DFT results

[r2SCAN] Fe3Sn (space group P63/mmc), spins ferromagnetic: DOS within ~0.2 eV of E_F = 0.527 states/eV per atom, spin polarisation of the electronic states near the Fermi level = -29.95 %, highest spin magnetic moment among all atomic sites = 2.617 μB [observed: Fe3Sn (P63/mmc): ordered moment 2.27 μB (single crystal, for Fe, 2 K, SQUID saturation magnetisation per Fe)]
[r2SCAN] ZrTiSn2S8, sheet, +1.5% biaxial strain in its plane: electron affinity (EA) = 5.83 eV
[PBEsol] cubic MnIn4 (space group Im-3m): net magnetization = 0.00 Bohr magnetons per atom
[WC] cubic K2Sn2O3, +1.6% (111) biaxial strain (remark: doubtful): effective mass of electrons = 0.73 m0
[LDA] GeH (space group P-3m1): calculated lowest direct bandgap = 0.850 eV
[r2SCAN] marcasite-type OsP2 (space group Pnnm), +1% uniaxial strain along [100]: strain-induced change in total energy = 1.692 meV/atom, σ (uniaxial, tension positive) = 3.690 GPa
[CHGNet 0.3.0 (machine-learned potential)] tetragonal FePdCo2 (space group I4/mmm), -1.2% (001) biaxial strain: strain-induced change in total energy = 0.081 meV/atom, avg. in-plane stress (+ = tension) = -0.213 GPa
[r2SCAN] rhombohedral Pb4S2SeTe (space group R3m) (remark: doubtful): effective mass of electrons = 0.16 m0
[MACE-MPA-0+D3(BJ) (machine-learned potential)] monoclinic NaP2SbSe6 (space group C2): cell volume per atom = 25.7 Å^3/atom
[PBEsol] SnSb2Te4, nanosheet, +1.5% in-plane uniaxial strain perpendicular to the shortest lattice vector: VBM depth below vacuum = 4.90 eV
[CHGNet 0.3.0 (machine-learned potential)] rock salt indium nitride (space group Fm-3m), fixed ZrN cell: polycrystalline longitudinal sound velocity = 5.621 km/s, shear sound speed (polycrystalline) = 2.182 km/s, elastic-constant Debye temperature T_D = 319.2 K [observed: unstrained InN (P63mc): Debye temperature 660 K (calorimetric, fit over narrow temperature range, heat capacity Debye fit)]
[PBE] monoclinic V2Co3Cu3 (space group C2/m): cell volume per atom = 11.6 Å^3/atom
[r2SCAN] rhombohedral PdFe (space group R-3m) (remark: not the ground state): net magnetization = 0.00 Bohr magnetons per atom [observed: Fe0.5Pd0.5 (alloy, Fm-3m): saturation moment per atom 1.586 μB]
[r2SCAN] triclinic Sn2GeSiO8 (space group P1): cell volume per atom = 10.2 Å^3/atom
[PET-OMat-S (machine-learned potential)] orthorhombic Ti3HfCN3 (space group Amm2), +1.5% (100) biaxial strain: strain-induced change in total energy = 7.147 meV/atom, avg. in-plane stress (+ = tension) = 7.299 GPa
[PBE] monoclinic ScLuF6 (space group P2/m) (remark: doubtful): effective mass of electrons = 3.22 m0
[HSE06@PBE] cubic thallium fluoride (TlF) (space group Fm-3m): calculated band gap = 2.88 eV
[PBEsol] tetragonal KAlTe2 (space group I4/mcm), -1% (001) biaxial strain: lowest zone-center optical phonon frequency (negative if imaginary) = 61.12 cm-1, orientationally averaged electronic relative permittivity ε_r,∞ = 6.787, zero-frequency electronic refractive index (directional average) = 2.605
[PBEsol] orthorhombic Ga2Al2PAs3 (space group Amm2): cell volume per atom = 22.1 Å^3/atom
[r2SCAN] tetragonal Sn2SSe (space group P4/mmm), under uniaxial strain of +1.6% in the [100] direction, other dimensions fixed: lowest zone-center optical phonon frequency (negative if imaginary) = -123.2 cm-1
[PBEsol] monoclinic Rb4Pd3Ni3S8 (space group C2), +1% (001) biaxial strain (remark: doubtful): reciprocal of the direction-averaged inverse hole effective mass = 3.490 m0
[r2SCAN+D3(BJ)] Nb2WMoS8 (space group Pmm2), +2% biaxial strain in the (010) plane: a-axis length = 3.325 Å, b lattice parameter = 12.12 Å, cell length c = 5.762 Å, crystal density = 5.163 g/cm^3, average nearest-neighbor distance = 2.430 Å, min. W–1NN distance = 2.414 Å
[PBE] monoclinic Si4Ge3Sn (space group Pm), (100) biaxial strain, ε_∥ = +1.5%, ε_⊥ = 0: average nearest-neighbor distance = 2.456 Å, min. Sn–1NN distance = 2.606 Å, longest center-to-vertex distance in the Sn coordination polyhedron = 2.657 Å
[rSCAN] orthorhombic Hf3Ti3PtAl2 (space group Amm2) (remark: doubtful: it includes the strain energy of another functional's geometry): E_form = -0.45 eV atom⁻¹
[PBE] orthorhombic ZnSiN2 (space group Pna21): a-axis length = 5.290 Å, b lattice parameter = 6.312 Å, cell length c = 5.077 Å, crystal density = 4.760 g/cm^3, average nearest-neighbor distance = 1.831 Å [observed: a = 5.246, b = 6.28, c = 5.022 Å (powder XRD, on the paper's own axes)]
[LDA] Pt3TeS2Se3, nanosheet, biaxial strain ε_∥ = -1%: calculated band gap = 1.31 eV
[rev-vdW-DF2] hexagonal MoReSe4 (space group P-6m2): cell volume per atom = 20.3 Å^3/atom
[PBEsol] 4H-germanium, -3% (10-10) biaxial strain: cell volume per atom = 22.0 Å^3/atom [observed: unstrained Ge (Fd-3m): volume 22.63 Å³/atom (298 K, diffraction)]
[TPSS] Co3Pt2Cu3 (space group P-4m2): DOS within ~0.2 eV of E_F = 1.039 states/eV per atom, spin polarisation of the electronic states near the Fermi level = -65.91 %, highest spin magnetic moment among all atomic sites = 1.820 μB
[GFN1-xTB (tight binding)] monoclinic AlB5N3As3 (space group Cm): lowest zone-center optical phonon frequency (negative if imaginary) = 162.0 cm-1
[GFN1-xTB (tight binding)] hcp ruthenium (space group P6_3/mmc), +1.5% (0001) biaxial strain: lowest zone-center optical phonon frequency (negative if imaginary) = 154.2 cm-1
[PBEsol] NaCrWS4 (space group P2/m): DOS within ~0.2 eV of E_F = 0.290 states/eV per atom, spin polarisation of the electronic states near the Fermi level = -37.14 %, highest spin magnetic moment among all atomic sites = 2.372 μB